DFT results

crystal & space group & case & functional & calculated direct gap Eg,dir [eV] & measured \\
\hline
1T-SnSe2 & P-3m1 & (0001) biaxial strain, ε∥ = +2%, ε⊥ = 0 & GW (G₀W₀@LDA) & 0.809 & unstrained SnSe2 (CdI2 type, P-3m1): smallest direct gap 1.97 eV (single crystal, 77 K, allowed direct transitions, optical absorption edge) \\
Si3GeSn2 & I-4m2 & at a pressure of 2 GPa & DFT-PBEsol & 0.206 & - \\
InGaAlAs3 & P3m1 & - & PBE0 & 1.663 & - \\
Y2TaNbO8 & Immm & at 10 GPa & HSE06@PBE & 4.519 & - \\
CsCl & Pm-3m & (110) biaxial strain, ε = -1.5% & HSE06@PBE & 6.452 & unstrained CsCl (Pm-3m): band gap 8.3 eV \\
Mo2SeTe3 & P3m1 & (0001) biaxial strain, ε∥ = +1%, ε⊥ = 0 & DFT-HSE06 & 1.152 & - \\
β-MoSi2 & - & - & HSEsol & 1.126 & - \\
Rb3NbO8 & I-42m & - & PBE0@PBE & 6.046 & - \\
Ca2HgGa2O6 & R-3m & - & HSE06@PBE & 2.125 & - \\
SnO2 & P3221 & - & PBE+D2 & 1.848 & SnO2 (rutile, P42/mnm): band gap 3.8 eV (powder, UV-vis-NIR diffuse reflectance) \\
Ge3Si3N8 & C2 & +1.5% shear, axes [010] and [001] & DFT (LDA) & 3.254 & - \\
cubic perovskite CsCdF3 & Pm-3m & -2.4% biaxial strain in the (001) plane & DFT-PBEsol & 4.543 & - \\
GeTiO3 & R-3 & - & MS2 & 1.844 & - \\
WMoSeTe3 & P3m1 & (0001) biaxial strain, ε = -2% & DFT (LDA) & 0.865 & - \\
InAlPAs & P3m1 & +1.5% uniaxial strain along [11-20] & GW (G₀W₀@PBE) & 1.034 & - \\
TiSiO4 & Cmmm & uniaxial strain ∥ [100]: -2.25%, transverse dimensions constant & GW (G₀W₀@PBE) & 2.751 & - \\
SnSiC2 & P-4m2 & - & HSE06@PBE & 2.866 & - \\
GeSiO4 & P63 & - & HSEsol & 6.168 & - \\
marshite (CuI) & - & at a pressure of 4 GPa & DFT-HSE06 & 2.862 & CuI (zincblende, F-43m) at ambient pressure: band gap 3.1 eV \\
CdZnTe2 & P3m1 & - & GW (G₀W₀@PBE) & 1.602 & - \\
GeSnO4 & F-43m & - & PBE+SOC & 2.082 & - \\
cubic SrTiO3 & Pm-3m & +2% biaxial strain in the (111) plane, other dimensions held & GLLB-SC & 3.911 & unstrained SrTiO3 (Pm-3m): smallest direct gap 3.85 eV (spectroscopic ellipsometry at room temperature) \\
Mg2CdZnO4 & Pm & (001) biaxial strain, ε∥ = +1.6%, ε⊥ = 0 & HSE06@PBE & 2.615 & - \\
BN & P-6m2 & (0001) biaxial strain, ε∥ = +3%, ε⊥ = 0 & optB88-vdW & 4.087 & BN (hexagonal (h-BN), P63/mmc): smallest direct gap 6.45 eV (film, doped, 300 K, photocurrent excitation spectroscopy) \\